DFT results

formula & symmetry & case & experiment & theory & remark & result \\
\hline
ZnCdCa$_{2}$O$_{2}$S$_{2}$ & P3m1 & - & - & rVV10 & - & computed smallest valence-to-conduction band gap at the same k-point 1.739 eV \\
CuUSb & P6$_{3}$/mmc & - & - & DFT (LDA) & doubtful: this method may have relaxed the cell to another structure than the given one & cell volume per atom 19 Å³/atom \\
A15 PtNb$_{3}$ & Pm-3n & - & band gap 0 eV (A15, a metal, no gap) & HISS & - & computed E$_{gap}$ 0.0 eV \\
pentavanadium octasulfide & C2/m & under biaxial strain of +1% in the (100) plane & unstrained V5S8 (C2/m): ordered moment 1.5 μB (for V, neutron diffraction) & DFT (PBEsol) & - & density of states within about 0.4 eV of the Fermi energy 0.697 states/eV per atom; DOS spin polarization near E$_{F}$ 18.08 %; largest local spin magnetic moment μ$_{spin}$ 1.400 μ_B; total energy per atom referenced to zero strain 1.696 meV per atom; direction-averaged in-plane stress σ$_{ip}$ (positive for tension) 1.938 GPa \\
FeSnPb2O6 & R-3 & R-3 configuration, 0% heteroatomic pairs & - & DFT (r2SCAN) & doubtful: it includes the strain energy of another functional's geometry & ΔE relative to the R3 configuration -9.634 meV per atom \\
Pb$_{2}$Ti$_{3}$Zr$_{3}$ & P-6m2 & - & - & DFT (LDA) & - & density of states within about 0.2 eV of the Fermi energy 1.102 states/eV per atom \\
PdPtSi$_{2}$ & P2$_{1}$/m & under biaxial strain of +3.6% in the (010) plane & - & DFT (r2SCAN) & - & longest Pd bond length in the first coordination shell 2.969 angstrom; perpendicular strain ε$_{⊥}$ along the (010) normal -4.557 % \\
SrSb$_{4}$O$_{6}$Br$_{2}$ & I4/mmm & under biaxial strain of +0.75% in the (001) plane & - & r2SCAN+D3(BJ)-ATM & - & total energy per atom referenced to zero strain 1.199 meV per atom; direction-averaged in-plane stress σ$_{ip}$ (positive for tension) 1.424 GPa \\
AlPtFe$_{2}$C & P4/mmm & using the Fe$_{2}$NiAlC cell parameters & - & DFT (LDA) & - & magnetic moment 0.0 Bohr magnetons per atom \\
ZnNi$_{2}$AgSc$_{4}$ & R-3m & - & - & HISS & - & cell volume per atom 18 Å³/atom \\
Ca$_{2}$CN$_{2}$H$_{2}$ & P-3m1 & using the Sr$_{2}$CN$_{2}$H$_{2}$ cell parameters & - & DFT (r2SCAN) & - & C13 11.46 GPa; C33 56.11 GPa; C44 19.14 GPa; ν$_{VRH}$ 0.177; speed of sound (longitudinal, polycrystalline) 5.377 km/s; polycrystalline shear wave velocity 3.368 km/s \\
P$_{2}$S$_{2}$Se & R-3m & - & - & HSEsol & - & effective mass of electrons 0.15 m0 \\
Zr3PtS6Se2 & C2/m & - & - & DFT (LDA) & - & computed E$_{gap}$ 0.4 eV \\
CuPt$_{6}$Co$_{4}$Fe & Pmm2 & - & - & vdW-DF2 & - & magnetic moment 1.0 Bohr magnetons per atom \\
Hg$_{5}$Pb$_{3}$S$_{7}$Se & P3m1 & - & - & B3LYP & doubtful & computed smallest valence-to-conduction band gap at the same k-point 0.945 eV \\
Sn$_{4}$H$_{8}$N$_{2}$S$_{2}$ & C2/c & - & - & hybrid DFT (HSE06) & doubtful: it includes the strain energy of another functional's geometry & heat of formation 0.3 eV/atom \\
Ga$_{2}$Cd & I4/mmm & - & - & DFT (r2SCAN) & - & C44 5.83 GPa; ν$_{VRH}$ 0.443; speed of sound (longitudinal, polycrystalline) 3.016 km/s; polycrystalline shear wave velocity 0.963 km/s; Debye characteristic temperature from elastic data 121.6 K \\
Pt$_{2}$SnSSe$_{5}$ & P3m1 & - & - & rev-vdW-DF2 & - & cell volume per atom 22 Å³/atom \\
rock salt silver monochloride & Fm-3m & - & volume 21.33 Å³/atom (diffraction) & DFT (PBEsol) & - & cell volume per atom 20 Å³/atom \\
L12 AgCu$_{3}$ & - & - & - & hybrid DFT (HSE06) & - & computed E$_{gap}$ 0.0 eV \\
Ca2Ir4InSi3 & P-4m2 & - & - & SevenNet-l3i5 (machine-learned potential) & - & frequency of the lowest Γ-point optical mode (negative values denote imaginary frequencies) 39.93 cm-1 \\
Ga$_{2}$In$_{2}$P$_{3}$As & Pm & under biaxial strain of -0.75% in the (001) plane & - & SevenNet-l3i5 (machine-learned potential) & - & cell volume per atom 24 Å³/atom \\
BaPtCdGa2 & I-4m2 & -2.25% uniaxial strain along [110], other dimensions held & - & MACE-MPA-0 (machine-learned potential) & - & total energy per atom referenced to zero strain 3.220 meV per atom; uniaxial stress (+ tensile, − compressive) -2.019 GPa \\
XA-type CoFe$_{2}$Si & - & under biaxial strain of +3% in the (001) plane, other dimensions fixed & - & PBEsol+DMFT & - & maximum long-time d-shell magnetic moment in the paramagnetic phase 2.462 μ_B; largest instantaneous d-shell magnetic moment 2.691 μ_B \\